Simulation summary

Crystal, Space group, System, Theory, Computed E_g [eV], lab value
NaLiH6PtO6, P3, -, rVV10, 2.42, -
AlZn3Mg2, R-3m, -, HSE, 0.00, -
Ga2PdAgTi2, P-6m2, -, TM, 0.00, -
In2Ba3O6, I4/mmm, strained +1.5% in shear between [110] and [001], GGA-PBEsol, 0.97, "unstrained In2Ba3O6 (tetragonal, I4/mmm): band gap = 2.8 eV (powder)"